DFT results

Crystal  Space group  Case  experiment  Functional  Remark  Result
CaPd4Zn2  I4/mmm  -  -  GGA-PBEsol  -  electronic DOS in a window of about ±0.4 eV centered on the Fermi energy 0.394 states/eV per atom
Sc2Hf3NbN6  C2/m  S substitutional on N (S_N) (site 1 of 2), 1 in 18  -  r²SCAN  -  electronic DOS in a window of about ±0.4 eV centered on the Fermi energy 0.240 states/eV per atom
MnFe3Co2  Cmmm  -  -  r2SCAN+rVV10  -  electronic DOS in a window of about ±0.2 eV centered on the Fermi energy 0.519 states/eV per atom; spin polarization near the Fermi level -43.20 %; largest local spin magnetic moment μ_spin 3.238 Bohr magnetons
NbSn5  Pmma  Ta substitutional on Nb (Ta_Nb), 1 in 4  -  vdW-DF3-opt2  doubtful: it includes the strain energy of another functional's geometry  ΔE_sub 0.48 eV
α-plumbic oxide  Pbcn  Pt substitutional on Pb (Pt_Pb), 1 in 8  -  r2SCAN+rVV10  -  ΔE_sub 1.31 eV
ordered Sr0.25Ca0.75ZnO2  Pm  -  -  MACE-MPA-0 (machine-learned potential)  -  transverse wave speed c_T in a polycrystalline solid 3.199 km s⁻¹; Debye temperature from elastic constants 449.1 K
VSn3S8  R-3m  neutral interstitial Cu (Cu_i), 24-atom cell  -  r²SCAN  -  largest displacement of a host atom 0.132 Å
Cs2CaF4(001)  I4/mmm  14.7 Å film  -  SevenNet-l3i5 (machine-learned potential)  -  surface energy σ 0.14 J m⁻²
BaCuO2 (barium cuprate)  P4/mmm  -  BaCuO2 (Im-3m): bulk modulus = 114 GPa  HSE  -  bulk modulus 108 GPa
Ca2RhN2  I4/mmm  neutral Ca vacancy (V_Ca), 25-atom cell, from the pure elements  -  r²SCAN  -  formation energy E_f 4.67 eV
V3Cr4  R3m  Ta substituting for V (site 1 of 3), 1 in 12  -  HSE12s  doubtful: it relaxed to a cell whose proportions differ from the given one's by over 8%  electronic DOS in a window of about ±0.4 eV centered on the Fermi energy 0.519 states/eV per atom
BaZrO3 (barium zirconium oxide)  I4/mcm  Ca substitutional on Zr (Ca_Zr), 1 in 8  undoped BaZrO3 (Pm-3m): band gap = 5.02 eV (powder, diffuse reflectance)  HSE  -  computed largest E_g near the Fermi energy 4.351 eV; computed energy separation between the highest filled and lowest empty states 0.000 eV; total magnetic moment per cell 2 Bohr magnetons; largest local spin magnetic moment μ_spin 0.245 Bohr magnetons
W2MoN3  P-6m2  -  -  GGA-PBEsol  -  bulk modulus 393 GPa
Cu2HgGeSSe3(010)  Cm  8.0 Å film  -  HSE12s  -  EA 4.40 eV
HfPd5In4  P4/mmm  -  -  HSE  doubtful: it includes the strain energy of another functional's geometry  ΔH_f -0.75 eV/atom
RbScHgF6  P312  O substitutional on F (O_F), 2.78% O  -  HSE  -  length of lattice vector a 5.922 Å; length of lattice vector c 5.844 Å; relative change in volume per atom 0.423 %